compound  space group  system  theory  remark  result  expt.
C$_{3}$Ta$_{2}$Zr  P$\bar{3}$m1  -  PBEsol  -  DOS within ~0.2 eV of E$_{F}$ 0.286 states/eV per atom  -
CuCrBr4  P2/m  sheet, 2 layers  rVV10  -  DOS within ~0.2 eV of E$_{F}$ 0.507 states/eV per atom; spin polarisation near the Fermi level 87.54 %; largest single-site spin moment (m$_{max}$) 2.857 Bohr magnetons  -
CHf$_{4}$N$_{2}$  I$\bar{4}$m2  -  PBEsol  -  DOS within ~0.2 eV of E$_{F}$ 0.562 states/eV per atom  -
CaFe$_{2}$P$_{2}$  I4/mmm  -  LDA  -  DOS within ~0.2 eV of E$_{F}$ 0.403 states/eV per atom  -
Heusler TiCo2Sn  Fm-3m  (110) surface, 4.2 Å film  r2SCAN  doubtful  DOS within ~0.2 eV of E$_{F}$ 0.761 states/eV per atom; spin polarisation near the Fermi level -27.87 %; largest single-site spin moment (m$_{max}$) 1.033 Bohr magnetons  -
NiRuSi$_{2}$  P4/mmm  -  RPBE  -  DOS within ~0.2 eV of E$_{F}$ 0.346 states/eV per atom; average electron speed at the Fermi level 4.712 10⁵ m/s  -
Cu$_{2}$GeSe$_{4}$  I$\bar{4}$2m  -  PBE  -  DOS within ~0.2 eV of E$_{F}$ 0.731 states/eV per atom  -
face-centered cubic cobalt  -  -  PBE  -  DOS within ~0.2 eV of E$_{F}$ 1.191 states/eV per atom; average electron speed at the Fermi level 3.681 10⁵ m/s; spin polarisation near the Fermi level -74.42 %; largest single-site spin moment (m$_{max}$) 1.677 Bohr magnetons  Co (cubic close-packed (fcc), nanocrystalline, Fm-3m): ordered moment = 1.8 μB (film, 21.6 nm, for Co, 300 K, SQUID magnetometry)